DFT results

Crystal  Symmetry  System  Method  Remark  Result  experiment
CaCd2P2  #164  -  DFT (PBEsol)  -  mean atomic volume 21.7 Å³/atom  volume = 22.28 Å³/atom (diffraction)
RhCo  P-6m2  +1% biaxial strain in the (0001) plane  DFT (PBE)  -  out-of-plane strain normal to (0001) -0.600 %  -
Ce4AuPdCu2  #47  at 2 gigapascals  DFT (PBE)  -  d_max from Pd to its first coordination shell 3.178 angstrom; relative change in volume ΔV/V_0 -2.993 %  -
ScBi2GaO6  #148  -3% (0001) biaxial strain  DFT (PBEsol)  -  hole effective mass m_h* harmonically averaged over directions 1.631 mₑ; elastic strain energy 24.44 meV/atom; average in-plane normal stress (+ tensile, − compressive) -10.56 GPa  -
L10 MnGa  P4/mmm  +1.5% biaxial strain in the (001) plane, other dimensions held  LAK  -  electronic density of states near the Fermi level (within about 0.2 eV) 0.573 states/eV per atom; avg. Fermi velocity v_F 5.215 10⁵ m/s; spin polarization near the Fermi level -29.21 %; maximum local spin moment 3.311 Bohr magnetons  -
HfZrCo6B  P4mm  -2.4% biaxial strain in the (100) plane  PET-OMat-S (machine-learned potential)  -  mean atomic volume 11.7 Å³/atom  -
PbSnSeTe  #160  -  GW (G₀W₀@PBE)  -  computed band-gap energy 0.18 eV  -
LaScAl2O6  P4/mmm  at 20 GPa  DFT (PBE)  -  a 3.638 angstrom; unit-cell parameter c 7.253 angstrom; ρ 5.776 g/cc; mean distance to the closest neighbouring atom 1.950 angstrom; smallest first-neighbour distance of oxygen 1.760 angstrom; d_max from O to its first coordination shell 1.866 angstrom  -
Ag2ZrWO6  #148  -  r2SCAN meta-GGA  doubtful: it includes the strain energy of another functional's geometry  E_f -2.07 eV per atom  -
Cd3Be3SSe5  P3m1  -4.5% biaxial strain in the (0001) plane  PBEsol+D3  -  electron effective mass m* 0.11 mₑ  -
Nb2CoFeS2  #6  -  PET-OMat-S (machine-learned potential)  -  bulk modulus B 136 GPa  -
SrMnSbF  #129  +0.75% (001) biaxial strain  DFT (PBEsol)  -  net spin moment 0.00 μB/atom  -
NaFe5F12  #65  -  r2SCAN meta-GGA  -  maximum local spin moment 3.940 Bohr magnetons  -
SnGe4S5  #139  -  MACE-MPA-0 (machine-learned potential)  -  mean atomic volume 21.6 Å³/atom  -
TiVO3  #148  -  WC  -  computed band-gap energy 0.22 eV  -
Sr5Cr2SbO10  #139  -  PBE+U  -  net spin moment 0.00 μB/atom  -
zirconium orthogermanate  #65  -  DFT (PBEsol)  -  static relative permittivity 24.4  -
CoNi3Si8  #166  shear strain of +1.12% between the [1-100] and [11-20] directions  SevenNet-0 (machine-learned potential)  -  elastic strain energy 0.120 meV/atom; shear stress 0.260 GPa  -
Ga4SeS3  -  two-dimensional structure, -1.6% in-plane uniaxial strain perpendicular to the shortest lattice vector  r2SCAN+D3(BJ)  doubtful  EA 3.63 eV  -
AlB5N6  #38  -  rev-vdW-DF2  -  d_max from Al to its first coordination shell 1.725 angstrom  -
L12-ordered Au3Cu  -  -  DFT-LDA  -  avg. Fermi velocity v_F 8.191 10⁵ m/s  -
α-germanium(II) telluride  -  -1.5% (0001) biaxial strain  HSE06@PBE  -  computed band-gap energy 0.45 eV  unstrained GeTe (R3m): optical gap = 0.8 eV (crystalline, approximate absorption edge, probably Burstein-shifted above the true gap)
Sc2O2Te  #139  -  MACE-MPA-0 (machine-learned potential)  -  E_f -2.86 eV per atom  -
YInAl2O6  #164  in the ScInAl2O6 lattice  DFT (PBEsol)  -  hole effective mass m_h* harmonically averaged over directions 1.581 mₑ  -